N12-SX predicts that a neutral Ge-on-Sn antisite (site 2 of 3) in Sn3Ge3Se5Te (P3m1) (36-atom cell) has a calculated widest gap near the Fermi level of 0.358 eV and a calculated gap between filled and empty levels of 0.358 eV. hybrid DFT (HSE06) gives α-uranium(VI) oxide (P-3m1) a calculated widest gap near the Fermi level of 3.072 eV and a calculated gap between filled and empty levels of 3.072 eV. As measured, UO3 (P-3m1) has a band gap of 2.26 eV (film, UV-vis spectroscopy). hybrid DFT (HSE06) gives a neutral native O interstitial in Cs3SO4F (P-43m) (cell size N_atoms = 36) a calculated widest gap near the Fermi level of 3.462 eV, a calculated gap between filled and empty levels of 1.308 eV and a net spin moment of the cell of 2 μB. r2SCAN+D3(BJ) gives an Au atom occupying a Sc lattice site in yttrium scandate (Pnma) (1 in every 8 substituted) a calculated widest gap near the Fermi level of 2.162 eV and a calculated gap between filled and empty levels of 0.602 eV. When YScO3 (amorphous) is measured, the band gap is 6.0 eV (film). hybrid DFT (HSE06) gives a Cl atom occupying a Te lattice site in Cu2CdSiS2Te2 (C2) (1 in every 8 substituted) a calculated widest gap near the Fermi level of 1.446 eV and a calculated gap between filled and empty levels of 0.000 eV. hybrid DFT (HSE06) gives Ga substituting for Sn (site 2 of 2) in a sheet of HfSn2PtSe8 (1 in 6) a calculated widest gap near the Fermi level of 1.393 eV and a calculated gap between filled and empty levels of 0.000 eV. hybrid DFT (HSE06) predicts that Pb5CdS6 (P-3m1) has a calculated widest gap near the Fermi level of 0.976 eV and a calculated gap between filled and empty levels of 0.976 eV. DFT (PBEsol) gives an In atom occupying a Mg lattice site in ordered Mg0.25Zn0.75S (I-42m) (1 in every 4 substituted) a calculated widest gap near the Fermi level of 1.802 eV and a calculated gap between filled and empty levels of 0.000 eV. When Mg0.25Zn0.75S (alloy, P63mc) is measured, the band gap is 3.95 eV (film, 300 K, optical transmission). hybrid DFT (HSE06) predicts that a neutral I vacancy (site 1 of 2) in a sheet of TaOI2 (cell size N_atoms = 32) has a calculated widest gap near the Fermi level of 1.717 eV and a calculated gap between filled and empty levels of 0.000 eV. hybrid DFT (HSE06) gives a Mg atom occupying a Ga lattice site in BiGaO3 (P2_1/c) (1 in every 8 substituted) a calculated widest gap near the Fermi level of 3.046 eV, a calculated gap between filled and empty levels of 1.225 eV, a net spin moment of the cell of 1 μB and a largest spin moment on one atom of 0.200 μB. DD-r2SCANH predicts that a S atom occupying an O lattice site (site 2 of 2) in LiC2HO2 (P-1) (1 in every 16 substituted) has a calculated widest gap near the Fermi level of 4.996 eV and a calculated gap between filled and empty levels of 4.996 eV. hybrid DFT (HSE06) predicts that a neutral native In interstitial in In3Ga3AlSb7 (P1) (cell size N_atoms = 28) has a calculated widest gap near the Fermi level of 0.753 eV and a calculated gap between filled and empty levels of 0.000 eV. hybrid DFT (HSE06) gives a Na atom occupying a Pb lattice site in B1 lead selenide (1 in every 16 substituted) a calculated widest gap near the Fermi level of 0.666 eV and a calculated gap between filled and empty levels of 0.000 eV. When undoped PbSe (Fm-3m) is measured, the band gap is 0.27 eV (approximate). HSEsol predicts that Cd substituting for Te (4-fold site) in Ga2Te5 (I4/m) (1 in 20) has a calculated widest gap near the Fermi level of 1.499 eV and a calculated gap between filled and empty levels of 1.499 eV. In experiments on Ga2Te5 (I4/m), the smallest direct gap is 1.36 eV (film, optical absorption corrected for scattering). HSEsol predicts that a neutral vanadium vacancy (site 1 of 2) in MgV2HfO6 (R3) (cell size N_atoms = 40) has a calculated widest gap near the Fermi level of 2.137 eV, a calculated gap between filled and empty levels of 2.137 eV, a net spin moment of the cell of 11 μB and a largest spin moment on one atom of 1.631 μB. PBEsol+SOC gives a neutral Y vacancy in YAlN2 (P-4m2) (cell size N_atoms = 32) (remark: doubtful) a calculated widest gap near the Fermi level of 0.726 eV.